First-principles data

formula  space group  case  functional  remark  result  measured
MoAl4  Cm  -  GGA-PBEsol  -  length of lattice vector a 5.238 Å; unit-cell edge length b 17.69 Å; c 5.195 Å  -
Nb2Co2GaSb  I-42d  -  r²SCAN  -  length of lattice vector a 5.817 Å; c 11.60 Å; ρ 8.378 g/cm3; ⟨d_NN⟩ 2.481 Å; minimum atomic pair distance r_min 2.463 Å  -
ZnScMg2  I4/mmm  -  r²SCAN  -  length of lattice vector a 4.553 Å; c 15.59 Å; ρ 3.266 g/cm3; ⟨d_NN⟩ 2.895 Å; minimum atomic pair distance r_min 2.786 Å  -
CdS (cadmium(II) sulfide)  R3m  P-for-S substitution (site 3 of 3), sublattice concentration 1/12  r²SCAN  -  length of lattice vector a 4.143 Å; c 30.77 Å; average of the 4 shortest interatomic distances from the doping site 2.525 Å; ΔV/V (per-atom volumes) 0.076 %  -
VHf6As2  P31m  Nb-for-Hf substitution (12-fold site), sublattice concentration 1/18  r²SCAN  -  length of lattice vector a 7.369 Å; c 3.668 Å; average of the 12 shortest interatomic distances from the doping site 2.986 Å; ΔV/V (per-atom volumes) -0.534 %  -
CrAs2  Pnn2  Se substituting for As, 1 in 24  r²SCAN  -  length of lattice vector a 5.383 Å; unit-cell edge length b 6.352 Å; c 3.136 Å; average of the 4 shortest interatomic distances from the doping site 2.501 Å; ΔV/V (per-atom volumes) 0.690 %  -
Mn4NiAuN2  P-6m2  Pd substituting for Ni, 1 in 4  r²SCAN  -  length of lattice vector a 2.884 Å; c 12.96 Å; average of the 12 shortest interatomic distances from the doping site 2.748 Å; ΔV/V (per-atom volumes) 2.683 %  -
TlF3  Pnma  -  r²SCAN  -  length of lattice vector a 5.942 Å; unit-cell edge length b 7.008 Å; c 4.803 Å; ρ 8.681 g/cm3; ⟨d_NN⟩ 2.194 Å; minimum atomic pair distance r_min 2.152 Å  a = 5.825, b = 7.024, c = 4.851 Å (diffraction, on the paper's own axes), density = 8.65 g/cm³ (298 K)
chalcopyrite ZnSiAs2  I-42d  Ge substituting for Si, 1 in 8  r²SCAN  -  length of lattice vector a 5.621 Å; c 10.95 Å; average of the 4 shortest interatomic distances from the doping site 2.432 Å; ΔV/V (per-atom volumes) 0.617 %  -
Ta2PtS6  C2/m  -  r²SCAN+D3(BJ)  -  length of lattice vector a 11.87 Å; unit-cell edge length b 3.273 Å; c 9.951 Å  -
MgCdTe2  Pmm2  Bi substituting for Te (site 6 of 6), 8.33% Bi  r²SCAN  -  length of lattice vector a 4.601 Å; unit-cell edge length b 4.540 Å; c 19.92 Å; average of the 4 shortest interatomic distances from the doping site 2.871 Å; ΔV/V (per-atom volumes) 0.593 %  -
brownmillerite dicalcium aluminate  -  -  GGA-PBEsol  -  length of lattice vector a 14.33 Å; unit-cell edge length b 5.402 Å; c 5.223 Å  a = 14.469 Å (powder, Rietveld refinement, on the paper's own axes)
Mo7Ta  R-3m  -  r²SCAN  -  length of lattice vector a 4.479 Å; c 21.93 Å  -
Nb2B3  C2/c  Ti-for-Nb substitution (12-fold site), sublattice concentration 1/20  r²SCAN  -  length of lattice vector a 3.304 Å; unit-cell edge length b 19.47 Å; c 3.124 Å; average of the 12 shortest interatomic distances from the doping site 2.430 Å; ΔV/V (per-atom volumes) -0.373 %  -
PdSc6Si2  P31m  Ge-for-Si substitution, sublattice concentration 1/6  r²SCAN  doubtful: the cells may differ in a second way, such as a distortion that only some of them made, so their differences needn't come from the stated change  length of lattice vector a 7.346 Å; c 3.948 Å; average of the 9 shortest interatomic distances from the doping site 2.928 Å; ΔV/V (per-atom volumes) 0.080 %  -
AlAg6  R-3  -  r²SCAN  -  length of lattice vector a 7.631 Å; c 7.058 Å; ρ 9.436 g/cm3; ⟨d_NN⟩ 2.822 Å; minimum atomic pair distance r_min 2.817 Å  -
AlSeI  C2/m  -  r²SCAN+D3(BJ)  -  length of lattice vector a 14.96 Å; unit-cell edge length b 3.912 Å; c 7.129 Å  -
Zn3Ag2Au6  C2/m  -  r²SCAN  -  length of lattice vector a 9.712 Å; unit-cell edge length b 3.588 Å; c 10.87 Å; ρ 14.57 g/cm3; ⟨d_NN⟩ 2.705 Å; conventional unit-cell parameter β 106.5 °  -
chalcopyrite copper aluminum telluride  -  Be-for-Al substitution, sublattice concentration 1/8  r²SCAN  -  length of lattice vector a 6.025 Å; c 11.89 Å; average of the 4 shortest interatomic distances from the doping site 2.482 Å; ΔV/V (per-atom volumes) -1.661 %  -
Ni2Sc2O7  Fd-3m  Ti-for-Sc substitution, sublattice concentration 1/8  GGA-PBEsol  -  length of lattice vector a 9.402 Å; average of the 8 shortest interatomic distances from the doping site 2.126 Å; ΔV/V (per-atom volumes) -0.701 %  -
Ti3Cu2O8  C2/m  -  r²SCAN  not the ground state  length of lattice vector a 9.656 Å; unit-cell edge length b 5.796 Å; c 5.114 Å  -
UBa2Na2O2S4  P-1  Cd-for-Na substitution, Cd doping level: 16.7%  GGA-PBEsol  -  length of lattice vector a 6.394 Å; unit-cell edge length b 6.666 Å; c 6.698 Å; mean shortest interatomic distance from the doping site 2.581 Å; ΔV/V (per-atom volumes) 0.123 %  -
AlNi4Y2Si3  C222  -  r²SCAN  -  length of lattice vector a 5.575 Å; unit-cell edge length b 5.588 Å; c 9.618 Å  -
Ti3Zr3GeSi2  P-62m  -  r²SCAN  -  length of lattice vector a 7.068 Å; c 3.696 Å; ρ 5.670 g/cm3; ⟨d_NN⟩ 2.683 Å; minimum atomic pair distance r_min 2.573 Å  -
ThNa2F6  P-31m  -  HSE  -  length of lattice vector a 5.633 Å; c 5.216 Å; ρ 4.541 g/cm3; ⟨d_NN⟩ 2.254 Å; minimum atomic pair distance r_min 2.239 Å  -
MgY2Rh  P4/mmm  Ca substituting for Mg, 1 in 8  r²SCAN  -  length of lattice vector a 3.450 Å; c 8.344 Å; average of the 12 shortest interatomic distances from the doping site 3.543 Å; ΔV/V (per-atom volumes) 3.146 %  -
AlPTe2Se2  P1  -  HSE  -  length of lattice vector a 6.167 Å; unit-cell edge length b 6.202 Å; c 6.334 Å; ρ 4.226 g/cm3; ⟨d_NN⟩ 2.335 Å; avg. distance from Al to its 4 NNs 2.526 Å  -
CuLi4Cl5  R3m  -  r²SCAN  -  length of lattice vector a 3.849 Å; c 47.02 Å  -
BaNa2SiSe4  I-42m  -  HSE  -  length of lattice vector a 7.447 Å; c 8.158 Å; ρ 3.870 g/cm3; ⟨d_NN⟩ 2.556 Å; minimum atomic pair distance r_min 2.279 Å  -
CuPtLa2Mg4  Amm2  Zn-for-Cu substitution, sublattice concentration 1/4  r²SCAN  -  length of lattice vector a 8.177 Å; unit-cell edge length b 4.458 Å; c 10.35 Å; average of the 9 shortest interatomic distances from the doping site 2.945 Å; ΔV/V (per-atom volumes) 0.606 %  -
MgNi6Ga8  R-3  -  r²SCAN  -  length of lattice vector a 7.036 Å; c 14.50 Å; ρ 7.487 g/cm3; ⟨d_NN⟩ 2.415 Å; minimum atomic pair distance r_min 2.407 Å  -
PtCa2O4  Cmmm  S-for-O substitution (4-fold site), sublattice concentration 1/16  HSE  -  length of lattice vector a 6.718 Å; unit-cell edge length b 9.471 Å; c 3.234 Å; average of the 2 shortest interatomic distances from the doping site 2.332 Å; ΔV/V (per-atom volumes) 2.337 %  -